compound  space group  case  method  remark  result  lab value
hexagonal SiGe  P-6m2  As incorporated on the Ge sublattice (AsGe) (site 1 of 3), on 1 of 24 sublattice sites  DFT-HSE06  doubtful: it includes the strain energy of another functional's geometry  substitution energy 0.57 eV  -
orthorhombic PbO2 (plumbic oxide)  Pnma  -  DFT-r2SCAN  doubtful: the average over energy may be far from the value at the Fermi level itself, and can even change the other way  DOS within ~0.4 eV of E_F 0.540 states/eV per atom  -
tetragonal LaZn3Al  I4mm  (100) slab, 4.3 Å thick film  vdW-DF-cx  -  DOS within ~0.2 eV of E_F 0.878 states/eV per atom  -
triclinic Ag4In4Te3Se5  P1  -  PET-OMat-S (machine-learned potential)  -  polycrystalline shear modulus in the Voigt-Reuss-Hill approximation 13.21 GPa; aggregate Young's modulus Y (VRH) 35.70 GPa; maximum zone-centre phonon frequency ω_max of the modelled cell 187.7 cm⁻¹; mixing enthalpy with respect to Pna21 AgInSe2 and Pna21 AgInTe2 8.559 meV atom⁻¹; Poisson's ratio from the Hill-averaged bulk and shear moduli 0.352; v_L (polycrystal) 3.223 km/s  -
orthorhombic Sr2ZnPAs  Cmc21  (110) slab, 12.2 Å thick film  optB88-vdW  -  theoretical lowest direct bandgap 0.645 eV  -
orthorhombic Ir3CoSi2  Pmc21  -  DFT-PBEsol  -  v_L (polycrystal) 5.347 km/s; speed of sound (shear waves, polycrystal) 2.708 km/s; θ_D^el 387.5 K  -
O3-LiMoO2  -  (10-10) slab, 8.0 Å thick film  DFT-HSE06  doubtful  workfunction 3.40 eV  -
monoclinic Pt2Se3Te  Pm  free-standing 2D crystal, N = 2 layers  HSE06+D3(BJ)  -  theoretical energy gap 0.47 eV  -
monoclinic WMoS2Te2  P21/m  Sc incorporated on the Mo sublattice (ScMo), on 1 of 4 sublattice sites  DFT (LDA)  doubtful: it includes the strain energy of another functional's geometry  substitution energy -1.10 eV  -
Ru5Ni  R32  -  BEEF-vdW  -  DOS within ~0.2 eV of E_F 1.009 states/eV per atom  -
tetragonal TaB2 (tantalum diboride)  I41/amd  -  PET-MAD-S 1.6 (machine-learned potential)  -  polycrystalline shear modulus in the Voigt-Reuss-Hill approximation 197.6 GPa; aggregate Young's modulus Y (VRH) 468.6 GPa; elastic constant C11 471.1 GPa; elastic constant C12 130.2 GPa; elastic constant C13 123.6 GPa; elastic constant C33 542.1 GPa  TaB2 (P6/mmm): shear modulus 228 GPa (powder), Young's modulus 551 GPa
monoclinic Ba2Cu2Cd2S5  C2/m  (100) slab, 13.2 Å thick film  DFT-HSE06  -  theoretical lowest direct bandgap 2.225 eV  bulk Ba2Cu2Cd2S5 (C2/m): band gap 2.21 eV (UV-vis diffuse reflectance)
monoclinic Al2NP  Cm  (010) slab, 8.7 Å thick film  DFT-HSE06  -  surface formation energy 0.93 J m-2  -
Cd4Hg2SSe5  R3  -  DFT-HSE06  -  theoretical widest DOS gap near the Fermi level E_F 1.000 eV; theoretical energy of the lowest unoccupied state relative to the highest occupied state 1.000 eV  -
tetragonal CuInSnSe4  I-4  -  DFT-PBEsol  -  theoretical energy gap 0.24 eV  CuInSnSe4 (tetragonal): band gap 0.71 eV
cubic Ni2CuSb  Fm-3m  (110) slab, 4.2 Å thick film  r2SCAN+rVV10  -  workfunction 4.62 eV  -
1T-TiTe2  P-3m1  Bi substituting for Te, 1 in 18  HSE06+D3(BJ)  -  DOS within ~0.4 eV of E_F 0.285 states/eV per atom  -
orthorhombic LiCaBi  Pnma  (100) slab, 15.4 Å thick film  DFT-PBEsol  -  IP 3.38 eV  -
tetragonal ThOPo  P4/nmm  -  optPBE-vdW  doubtful: it includes the strain energy of another functional's geometry  formation enthalpy -2.62 eV per atom  -
Li2Ba2PSb  P-6m2  (11-20) surface, 9.4 Å film  r2SCAN+D4  -  electron affinity 1.89 eV  -
tetragonal BaCaRh2Ge2  P4mm  -  AM05  -  DOS within ~0.4 eV of E_F 0.532 states/eV per atom  -
orthorhombic Ca6Pt5Au  Immm  neutral Ca vacancy (VCa) (next to 2 Au, 6 Ca and 6 Pt), 24-atom simulation cell, with respect to the elemental phases  DFT-r2SCAN  -  energy of formation 2.50 eV  -
Mg4La2PdAu  Amm2  neutral Mg vacancy (next to 2 Au, 5 La, 4 Mg and 1 Pd), 32-atom cell  DFT-r2SCAN  -  mean radial shift ⟨Δr⟩ of the defect's first neighbours (negative if inward) -0.006 Å; largest displacement of a host atom 0.117 Å  -
MoCrC  P3m1  (11-20) surface, 5.9 Å film  TASK  -  net magnetic moment μ 0.77 μ_B/atom  -
rhombohedral ZrBr2 (zirconium(II) bromide)  R-3  -  DFT-r2SCAN  -  formation enthalpy -1.56 eV per atom  ZrBr2 (phase not stated): formation enthalpy -96.7 kcal/mol (298 K)
tetragonal LaPtAlSi2  I4mm  (100) slab, 6.5 Å thick film  BEEF-vdW  doubtful: it includes the strain energy of another functional's geometry  surface formation energy 1.10 J m-2  -
monoclinic MgCd5SeTe5  Pm  neutral Cd vacancy (VCd) (site 3 of 5), 24-atom simulation cell  DFT (LDA)  doubtful  total spin magnetic moment of the cell 0.264 Bohr magnetons; maximum atom-resolved spin moment 0.036 Bohr magnetons  -
orthorhombic Ge3Si  Cmcm  neutral Cu interstitial (Cu_i), 32-atom supercell, Ge-rich conditions  PET-OMAD-S (machine-learned potential)  -  energy of formation 1.51 eV  -
monoclinic MgAg5Ga6  C2/m  (010) slab, 4.4 Å thick film  DFT-PBEsol  -  workfunction 4.60 eV  -
tetragonal CaZr4Zn5  P4/mmm  (101) slab, 9.9 Å thick film  DFT-r2SCAN  -  surface formation energy 1.71 J m-2  -
tetragonal Ba3Ca  P4/mmm  -  DFT-PBEsol  -  DOS within ~0.2 eV of E_F 1.461 states/eV per atom  -
orthorhombic MoSTe  Pmmn  -  HSE06+D3  -  theoretical energy gap 1.27 eV  -